formula, space group, case, functional, remark, result, experimental value
Ba3V2O8, R-3m, at 4 GPa, vdW-DF3-opt1, -, computed direct band gap 3.969 eV, "Ba3V2O8 (R-3m) at ambient pressure: band gap 3.8 eV (powder, diffuse reflectance)"
Ba1 P1 Rb1, "F-43m, No. 216", -, DFT-HSE06, -, computed direct band gap 1.891 eV; hole effective mass m_h* harmonically averaged over directions 1.187 mₑ, -
cadmium sulphate (CdSO4), "Cmcm, No. 63", -, MN15, -, computed direct band gap 7.815 eV, -
SrCaHf2N4, P4mm, +0.8% biaxial strain in the (001) plane, LC-ωPBE, -, computed direct band gap 7.663 eV, -
F1 H3 K2 Mg1, "Immm, No. 71", under biaxial strain of +1% in the (001) plane, DFT (LDA), -, computed direct band gap 3.734 eV, -
Rb2LiRhF6, Fm-3m, -, DFT-PBEsol, -, computed direct band gap 1.859 eV, -
B2 Ba1 Hf1 O6, "R-3, No. 148", "ε_[11-20] = +2%, uniaxial", DFT-HSE06, -, computed direct band gap 6.520 eV; E_strained − E_unstrained 2.902 meV/atom; uniaxial stress (tension positive) 3.630 GPa, -
As1 B4 N2 P1, "R3m, No. 160", "[11-20] axis strained by +2.4%, remaining dimensions unchanged", GFN1-xTB (tight binding), doubtful: the gap is so narrow that the bands may be crossed or inverted, computed direct band gap 0.111 eV, -
Bi2 Se2 Te1, "Immm, No. 71", -, HSE06+D3(BJ), -, computed direct band gap 0.463 eV; relative energy E_rel (reference: R-3m structure) 102.8 meV/atom, "Bi2 Se2 Te1 (alloy, R-3m): band gap 0.25 eV (ARPES at 10-80 K)"
strontium hafnate (SrHfO3), "Imma, No. 74", fixed SrPtO3 cell, AM05, -, computed direct band gap 3.998 eV, "SrHfO3 (Pnma): band gap 6.1 eV (film, spectroscopic ellipsometry)"
PbTe, P63/mmc, "+1.6% uniaxial strain along [11-20], other dimensions held", DFT-HSE06, -, computed direct band gap 0.512 eV; E_strained − E_unstrained 1.550 meV/atom; uniaxial stress (tension positive) 0.876 GPa, "unstrained PbTe (rocksalt, Fm-3m): smallest direct gap 0.32 eV (300 K)"
Ba2HfS4, I4/mmm, -2.25% biaxial strain in the (001) plane, HISS+SOC, -, computed direct band gap 2.056 eV, -
HgZn4Se2Te3, R3m, -2.4% uniaxial strain along [11-20], Hartree-Fock, -, computed direct band gap 6.039 eV, -
Cd1 O4 Zn3, "P-4m2, No. 115", "ε_[001] = +1%, uniaxial", HLE17, -, computed direct band gap 1.696 eV, "Cd1 O4 Zn3 (alloy, P63mc): band gap 2.46 eV (film, near-band-edge luminescence)"
chalcopyrite copper aluminum ditelluride, -, under biaxial strain of -2.4% in the (001) plane, M11, -, computed direct band gap 6.532 eV, unstrained CuAlTe2 (I-42d): band gap 2.06 eV
Hg3 Pb3 Se1 Te5, "Pmm2, No. 25", fixed Cd3Hg3SeTe5 cell, DFT-HSE06, -, computed direct band gap 1.105 eV, -